Simulation summary

Crystal & Symmetry & System & experimental value & Theory & Remark & Result \\
\hline
NaErMgCl6 & C2 & - & - & r2SCAN+rVV10 & - & density 3.05 g/cm³; signed distance to the hull of all other phases (positive above) 13 meV per atom \\
SnAgF$_{7}$ & P$\bar{1}$, no. 2 & - & - & r2SCAN+rVV10 & - & formation energy per atom -1.97 eV/atom \\
GaLiI$_{2}$ & I4$_{1}$/amd, no. 141 & - & - & r2SCAN+rVV10 & - & density 4.42 g/cm³; signed distance to the hull of all other phases (positive above) 96 meV per atom; E$_{coh}$ per atom 2.67 eV/atom \\
Al$_{3}$Zr$_{4}$Ge & Pmm2, no. 25 & - & - & r2SCAN meta-GGA & - & density 5.48 g/cm³; signed distance to the hull of all other phases (positive above) 47 meV per atom; E$_{coh}$ per atom 5.30 eV/atom; N(E$_{F}$) 0.59 per eV per atom \\
ZnIr & Pm$\bar{3}$m, no. 221 & (211) surface & - & r2SCAN meta-GGA & - & surface energy 2.07 J/m² \\
CsAlSe2 & C2/c & - & - & r2SCAN meta-GGA & - & density 3.79 g/cm³; signed distance to the hull of all other phases (positive above) -109 meV per atom; E$_{coh}$ per atom 3.73 eV/atom \\
WSe$_{2}$ containing 10^19 Nb atoms/cm³, grown at 740 °C and anion richness 0.7 (0 = anion-poor, 1 = anion-rich) & - & - & - & HSE06 defect energies with mass action & - & log₁₀ of the free-hole density n$_{h}$ in cm⁻³ 18.17; log₁₀(solubility/cm⁻³) 20.75; supersaturation Δμ -0.808 eV \\
KHf2N3 & P-3m1 & - & - & r2SCAN+rVV10 & - & calculated lowest direct bandgap 2.79 eV \\
TaCu$_{3}$Te$_{4}$ & P$\bar{4}$3m, no. 215 & - & - & a fit to the RPA's screening (on r2SCAN's bands) & - & reciprocal screening length 1.24 Å⁻¹ \\
PbLi$_{2}$Cl$_{6}$ & C2/m, no. 12 & - & - & r2SCAN+rVV10 & - & magnetization M 0.00 μ_B/atom \\
LaLu7Ir8 & P4/mmm & - & - & r2SCAN meta-GGA & - & magnetization M 0.00 μ_B/atom \\
In$_{2}$Rh & Fddd, no. 70 & (011) surface & - & PET-MAD, on a structure that it relaxed and DFT didn't & - & O adsorption energy from a machine-learned potential (structure relaxed with the same potential) 0.75 eV; E$_{ads}$(CO) from MLIP relaxation -1.88 eV; adsorption energy difference E$_{ads}$(O) − E$_{ads}$(CO) from MLIP relaxations 2.63 eV \\
PbFCl-type CaHCl & P4/nmm, no. 129 & - & formation enthalpy = -504.2 kJ/mol (at 298 K) & r2SCAN meta-GGA & - & formation energy per atom -1.75 eV/atom \\
LiPN$_{2}$ & Pna2$_{1}$, no. 33 & - & - & r2SCAN meta-GGA & - & density 2.94 g/cm³; signed distance to the hull of all other phases (positive above) -212 meV per atom; E$_{coh}$ per atom 4.60 eV/atom \\
PbAsO$_{3}$Br & R$\bar{3}$, no. 148 & - & - & r2SCAN meta-GGA & - & electron effective mass 0.51 m_e \\
GaSb, doped with 10^16.2 cm⁻³ Be, grown at 700 °C with anion share 0.6 & - & - & - & r2SCAN & in holes, at the solubility limit & base-10 logarithm of the doping limit per cm³ 20.46 \\